First-principles data

At the r²SCAN level, trigonal Al2AgAu2La in P-3m1 shows an atomic volume of 21 Å3/atom.

According to HISS, monoclinic In2CuAg3 in Pm has an atomic volume of 18 Å3/atom.

At the r2SCAN+D3(BJ) level, monoclinic niobium dioxide in Cm shows an atomic volume of 12 Å3/atom. Experiment gives NbO2 (I41/a) a volume of 11.59 Å³/atom (diffraction).

At the MACE-MPA-0 (machine-learned potential) level, monoclinic ordered Ge0.625Si0.375 in Pm (+2.4% (001) biaxial strain) shows an atomic volume of 23 Å3/atom.

According to BLYP, cubic ordered Mo0.75W0.25 in Pm-3n has an atomic volume of 17 Å3/atom.

According to AM05, monoclinic AuAgBa2O4 in C2/m has an atomic volume of 18 Å3/atom.

According to PBEsol, rhombohedral Al2Zn3S5Se in R3 (-1% (0001) biaxial strain) has an atomic volume of 20 Å3/atom.

According to LDA, orthorhombic GaZnPt6 in Cmmm has an atomic volume of 15 Å3/atom.

At the PBEsol level, trigonal TiLi2N2 in P-3m1 shows an atomic volume of 9 Å3/atom.

According to BEEF-vdW, half-Heusler SnPtZr (+3% axial strain in the [001] direction) has an atomic volume of 22 Å3/atom.

According to LDA, tetragonal SnTa2 in I4/mmm has an atomic volume of 18 Å3/atom.

According to r²SCAN, HgO2 in Pa-3 (at 15 GPa) has an atomic volume of 12 Å3/atom. When HgO2 (Pbca) at ambient pressure is measured, the volume is 14.62 Å³/atom (diffraction).

According to vdW-DF3-opt1, monoclinic InHg2CuSe4 in Cm has an atomic volume of 27 Å3/atom.

At the r²SCAN level, monoclinic ordered HgS0.25Te0.75 in Cm (remark: doubtful: two programs disagree under PBEsol) shows an atomic volume of 33 Å3/atom.

At the HSE06 level, tetragonal InTa3 in P4/mmm (-1.2% (100) biaxial strain) shows an atomic volume of 18 Å3/atom.

According to PBEsol, Ti6InSb2 in P-62m has an atomic volume of 18 Å3/atom.

At the r²SCAN level, SnPb2SiO8 in C2/m shows an atomic volume of 12 Å3/atom.

At the r2SCAN+D3(BJ)-ATM level, monoclinic Ga6CdZn2Hf3 in C2/m shows an atomic volume of 17 Å3/atom.

At the HSE06 level, RuCuSn in P4/nmm shows an atomic volume of 15 Å3/atom.

At the MS1 level, rhombohedral WAl6O12 in R-3 shows an atomic volume of 9 Å3/atom.

According to PET-OMat-S (machine-learned potential), Ga4AsPSb2 in I-4 has an atomic volume of 26 Å3/atom.

At the r²SCAN level, cubic Zr2Lu2Se7 in Fd-3m shows an atomic volume of 27 Å3/atom.

According to AM05, monoclinic SrH2GeO2BrCl in Cm has an atomic volume of 17 Å3/atom.

According to r²SCAN, Ge in I4/mmm has an atomic volume of 24 Å3/atom. Measurements on Ge (Fd-3m) find a volume of 22.64 Å³/atom (298 K, diffraction).

According to MACE-MPA-0 (machine-learned potential), tetragonal Pt10RhIr in I4/mmm has an atomic volume of 15 Å3/atom.

According to PET-OMat-S (machine-learned potential), FeSi2 in P4/mmm (-1.6% biaxial strain in the (001) plane) has an atomic volume of 12 Å3/atom. Experiment gives unstrained FeSi2 (P4/mmm) a volume of 12.88 Å³/atom (diffraction).

At the PET-OMat-S (machine-learned potential) level, rhombohedral In4Au2Pd in R-3m shows an atomic volume of 23 Å3/atom.

According to PBEsol, hexagonal MoMnN2 in P6_3/mmc (remark: not the ground state) has an atomic volume of 9 Å3/atom.

According to PET-OMAD-S (machine-learned potential), B2 RuV in Pm-3m has an atomic volume of 13 Å3/atom. As measured, it has a volume of 13.50 Å³/atom (diffraction).

According to EAM (force field), L10 CuAu has an atomic volume of 14 Å3/atom. In experiments on it, the volume is 14.39 Å³/atom (diffraction).

At the PBEsol level, rhombohedral magnesium cyanamide in R-3m (-2% axial strain in the [11-20] direction) shows an atomic volume of 11 Å3/atom.

According to PET-OMAD-S (machine-learned potential), β-hafnium molybdate (+1% (001) biaxial strain) has an atomic volume of 13 Å3/atom.